Simulation summary

SnGeO4 (I-4m2), -1.2% uniaxial strain along [001] by PBE => theoretical energy gap 1.07 eV
LaBiFe2O6 (R3), +2% biaxial strain in the (0001) plane by mBJ => magnetic moment per atom 0.00 μB/atom
AsBiSe2Te, two-dimensional structure, biaxial strain ε_∥ = +1% by LDA (remark: doubtful) => E_vac − E_VBM 6.16 eV
Mo3Nb2W2 (R3m), at 10 GPa by PBEsol => average volume per atom 15.8 Å^3/atom
O5SnW (Pmn2_1), under biaxial strain of -2% in the (001) plane by vdW-DF2 => directionally averaged hole effective mass (harmonic mean) 2.257 m_0
CN3Nb2Ta2 (P3m1), under biaxial strain of +1% in the (0001) plane by PBEsol => density of states within about 0.2 eV of the Fermi energy 0.267 states/eV per atom
I6PbSnTl2 (P4/mmm) by PBEsol (remark: doubtful: it includes the strain energy of another functional's geometry) => formation energy -0.58 eV/atom
InZn (Pmma) by BLYP (remark: doubtful: it relaxed to a cell whose proportions differ from the given one's by over 8%; without LO-TO splitting) => highest Γ-point phonon frequency 132 cm-1
MoReTe4 (P-6m2) by vdW-DF-cx => density of states within about 0.2 eV of the Fermi energy 0.613 states/eV per atom
ordered Mg0.5Zn0.5O (Pmn2_1) by rigid-ion Morse (force field) => energy per atom referenced to the Pm atomic arrangement -0.609 meV per atom
GeSeSn4Te4 (R3m), under biaxial strain of +2.4% in the (0001) plane by PBEsol => length of lattice vector a 4.442 Å, c 52.25 Å, density 6.344 g/cc, average nearest-neighbor distance 3.026 Å, shortest center-to-vertex distance in the Ge coordination polyhedron 2.956 Å, longest Ge bond length in the first coordination shell 2.992 Å
MnFeNi6 (P4/mmm), -2.25% biaxial strain in the (110) plane by PET-OMat-S (machine-learned potential) => average volume per atom 10.8 Å^3/atom
In4Ga4SSe7 (P3m1), +1.5% biaxial strain in the (0001) plane, other dimensions held by PBE+D3(BJ) (remark: doubtful: the gap is so narrow that the bands may be inverted) => average electron effective mass 0.09 m_0
CrSe2Zn (P3m1) by PBEsol => density of states within about 0.2 eV of the Fermi energy 0.391 states/eV per atom, avg. Fermi velocity v_F 3.012 10⁵ m/s, spin polarization near the Fermi level 100 %, maximum site-projected spin moment 3.565 μB
ordered Sn0.125Si0.375Ge0.5 (P3m1), under biaxial strain of -0.5% in the (11-20) plane by GFN1-xTB (tight binding) => average volume per atom 24.2 Å^3/atom
Cd3S2Se2Zn (Pm), under biaxial strain of +1.2% in the (001) plane by PBEsol => length of lattice vector a 7.241 Å, b lattice parameter 4.178 Å, c 7.128 Å, density 5.120 g/cc, average nearest-neighbor distance 2.466 Å, shortest center-to-vertex distance in the S coordination polyhedron 2.351 Å
Al3GaIn2N6 (Cm), ε_biax = +1.5% in the (001) plane, all other strains zero by PET-OMat-S (machine-learned potential) => E(ε) − E(0) 6.329 meV per atom, mean biaxial stress (tension positive) 5.234 GPa
rhombohedral iron(III) fluoride by PBE => maximum site-projected spin moment 3.817 μB [experimental value: ordered moment = 4.45 μB (rhombohedral, for Fe, neutron diffraction)]
OSSn (P2_13) by CHGNet 0.3.0 (machine-learned potential) => bulk elastic modulus 106 GPa
GaIn2NSb2 (Imm2) by PET-OMat-S (machine-learned potential) (remark: doubtful: it relaxed to a cell whose proportions differ from the given one's by over 8%) => frequency of the lowest Γ-point optical mode (negative values denote imaginary frequencies) 45.14 cm-1
Bi5Sb3Se12 (Pm) by PBE => theoretical energy gap 0.90 eV
In4Te2SeS (P3m1), -0.5% biaxial strain in the (0001) plane by PBE+D3(BJ) => length of lattice vector a 4.117 Å, c 16.81 Å, density 5.554 g/cc, average nearest-neighbor distance 2.716 Å, shortest center-to-vertex distance in the Te coordination polyhedron 2.803 Å, longest Te bond length in the first coordination shell 2.807 Å
SrZrPd4Ga4 (P4mm), -3% biaxial strain in the (001) plane by PBE => average volume per atom 18.5 Å^3/atom
K2SeBr6 (Fm-3m), at 2 GPa by MACE-MPA-0 (machine-learned potential) => average volume per atom 31.1 Å^3/atom [experimental value: K2SeBr6 (Fm-3m) at ambient pressure: volume = 30.91 Å³/atom (diffraction)]